Computed values

LaH2F (P63mc); LDA (remark: doubtful: it includes the strain energy of another functional's geometry); E_mix (ref. LaF3 and LaH3, both P63/mmc) 32.95 meV/atom
VSn2 (I4/mcm), (101) facet, 4.1 Å film; HSE (remark: doubtful: it includes the strain energy of another functional's geometry); E_surf 0.82 J/m2
rutile-type ZrO2; WC; theoretical largest E_g near the Fermi energy 3.431 eV; theoretical energy gap between occupied and unoccupied states 3.431 eV [experimental value: ZrO2 (P21/c): band gap 5.5 eV]
UCo3 (C2/m), Fe-for-Co substitution (site 1 of 3), 1 in 27; PET-OMat-S (machine-learned potential); ΔE_sub 0.11 eV
ScSCl (Pmmn); evGW0@PBEsol; theoretical direct gap E_g,dir 4.127 eV
greenockite (CdS), Zr-for-Cd substitution, 1 in 18; PET-OMat-S (machine-learned potential); ΔE_sub -0.34 eV
La4Y3AlO12 (P-1); GGA-PBEsol; enthalpy of formation -3.50 eV atom⁻¹
Hf5Fe2Au (I4/mcm), neutral Au vacancy, 32-atom cell; LAK; average DOS within approximately ±0.4 eV of the Fermi level 0.778 states/eV per atom
BeZn3SeTe3 (Cm), neutral Se vacancy, 32-atom cell, from the pure elements; SCAN+rVV10 (remark: doubtful: it includes the strain energy of another functional's geometry); defect formation enthalpy ΔH_f 3.80 eV
Au3Ge2 (P-1), (010) facet, 15.8 Å film; PET-OMat-S (machine-learned potential); E_surf 0.43 J/m2
SrAuP (I-4m2), (100) facet, 4.3 Å film; TASK (remark: doubtful: the gap is so narrow that the bands may be crossed or inverted); theoretical direct gap E_g,dir 0.109 eV
WCr2 (Fd-3m), neutral antisite Cr on the W sublattice, 24-atom cell, Cr-rich; MACE-MPA-0 (machine-learned potential); defect formation enthalpy ΔH_f 0.76 eV
MgV4GaC2 (P-6m2), neutral C vacancy, 32-atom cell; r²SCAN; mean outward NN displacement Δr around the defect -0.068 Å; max. displacement of host atoms 0.115 Å
Mn2PtNi9 (Cmmm), neutral Ni vacancy (site 3 of 4), 24-atom cell; r²SCAN; average DOS within approximately ±0.4 eV of the Fermi level 0.816 states/eV per atom; degree of spin polarisation around E_F -54.77 %; total magnetic moment per cell 28.16 μ_B; maximum spin magnetic moment on a single atom 3.771 μ_B
Ba2Sc2O5 (Cm), F-for-O substitution (4-fold site), 1 in 20; MS0; total magnetic moment per cell 1 μ_B; maximum spin magnetic moment on a single atom 0.122 μ_B
Cs2NaMnH6 (P-3m1), neutral Na vacancy, 60-atom cell; MGGAC; total magnetic moment per cell 13 μ_B; maximum spin magnetic moment on a single atom 2.642 μ_B